Computed values

intermetallic NbW2Al in I4/mmm by TM → average DOS within approximately ±0.4 eV of the Fermi level 0.894 states/eV per atom
intermetallic Ni2Co4Al3 in P-3m1 by HSE06 → calculated band gap 0.00 eV
lead dioxide (PbO2) in C2/m by r²SCAN → volume 14.7 A^3/atom; vs experimental value: PbO2 (P42/mnm): volume 13.88 Å³/atom (diffraction)
intermetallic W2Au10Zn3Pd in Amm2 by BEEF-vdW → average DOS within approximately ±0.4 eV of the Fermi level 0.491 states/eV per atom
intermetallic Cr3Pt in Pm-3m by HSE06 → average DOS within approximately ±0.2 eV of the Fermi level 0.534 states/eV per atom, Fermi velocity averaged over the Fermi surface 7.249 10⁵ m/s
intermetallic CdAg3 in P6_3/mmc, biaxial ε∥ = -1.5%, (0001) plane by r²SCAN → length of lattice vector a 5.773 Å, unit cell dimension c 4.919 Å, density 10.20 g/cm3, average distance from each atom to its closest neighbor 2.871 Å, minimum distance from Ag to its nearest neighbors 2.866 Å, distance from Ag to its farthest first-shell neighbor 2.977 Å
Al1 Co2 Rh2 Ti2 Zn1 in Fmm2 by LDA → calculated band gap 0.00 eV
NbMoPtNi in Pmmm by PBEsol → volume 14.4 A^3/atom
La3BiSe2 (lanthanum bismuth selenide) in P-3m1, 0.5 GPa by PBEsol → calculated band gap 0.00 eV
potassium tantalate (KTaO3) in Pm-3m by BLYP → volume 13.4 A^3/atom; vs experimental value: volume 12.69 Å³/atom (298 K, diffraction)
MnPt6In in P4/mmm by PBEsol+SOC → average DOS within approximately ±0.2 eV of the Fermi level 0.780 states/eV per atom, highest spin moment of any atom 3.597 μB, maximum absolute m_orb over all atomic sites 0.029 μB
RbLiHgSe2 (rubidium lithium mercury selenide) in I-4m2 by r²SCAN → softest optical mode frequency at q = 0 (negative if unstable) 47.32 1/cm
AuIn5 in Cmmm by r²SCAN → volume 24.3 A^3/atom
Mg2Cd3ZnO6 (magnesium cadmium zinc oxide) in P2/m, -1.5% uniaxial strain parallel to [010] by PBEsol → volume 11.8 A^3/atom
ordered GaTe0.5S0.5 in P4/mmm by PBEsol (remark: without LO-TO splitting) → highest Γ-point phonon frequency 192 1/cm
TiPdGe in P-6m2 by PET-OMat-S (machine-learned potential) → bulk modulus B 139 GPa
intermetallic Au5Ga3 in P4/mmm, keeping the Au5Al3 lattice by r²SCAN+SOC → average DOS within approximately ±0.2 eV of the Fermi level 0.279 states/eV per atom
S2 Se2 V1 W1 in P-3m1 by HSE06+D3(BJ) → volume 17.6 A^3/atom
Na4HF3 in Pm-3m by PET-MAD-S 1.6 (machine-learned potential) → volume 12.3 A^3/atom
nitrogen (N) in C2/m, 1 GPa by rev-vdW-DF2 → average electron effective mass 1.73 mₑ
ordered Cd0.4Mg0.6Te in I-4m2 by r²SCAN → density 4.528 g/cm3, average distance from each atom to its closest neighbor 2.804 Å, length of lattice vector a 4.604 Å, unit cell dimension c 32.38 Å, average distance from the Mg site to its 4 nearest neighbors 2.797 Å
Pt2 Re2 Se5 Te3 in P3m1 by rVV10 (remark: doubtful) → highest spin moment of any atom 1.206 μB
Fe1 Ga1 Ir2 Pd1 Ti2 Zn1 in I2_12_12_1, -2.4% uniaxial strain parallel to [100] by vdW-DF2 → net magnetic moment μ 0.04 Bohr magnetons per atom
Fe1 O6 Ru1 Sb2 in Cm, -4.5% strain along [100], no Poisson relaxation by CHGNet 0.3.0 (machine-learned potential) (remark: doubtful: it relaxed to a cell whose proportions differ from the given one's by over 8%) → strain energy per atom 6.960 meV/atom, longitudinal stress in uniaxial tension (+) or compression (−) -3.344 GPa
CoPtSe4 (cobalt platinum selenide) in P2/m by LDA → average DOS within approximately ±0.4 eV of the Fermi level 0.461 states/eV per atom
Ti3C2 (titanium carbide) in P-3m1 by HSEsol+SOC → average DOS within approximately ±0.2 eV of the Fermi level 0.484 states/eV per atom
Ge1 Mg2 P4 Si1 in I-4 by PET-OMat-S (machine-learned potential) → softest optical mode frequency at q = 0 (negative if unstable) 113.9 1/cm
strontium gallate (SrGa2O4) in Pnma by MN12-SX → calculated band gap 4.91 eV; vs experimental value: SrGa2O4 (phase not stated): optical gap 4.7 eV (optical absorption)
Pb7S5SeTe in R3m by PBEsol (remark: doubtful: the gap is so narrow that the bands may be inverted) → reciprocal of the direction-averaged inverse hole effective mass 0.105 mₑ
Hf2PtSe6 (hafnium platinum selenide) in R-3 by rev-vdW-DF2 → volume 24.0 A^3/atom
intermetallic ZrScAg8 in C2/m by PBEsol → calculated band gap 0.00 eV
intermetallic Nb10Pb7 in P-31m, biaxial ε∥ = -0.8%, (0001) plane by HSE06 → volume 20.7 A^3/atom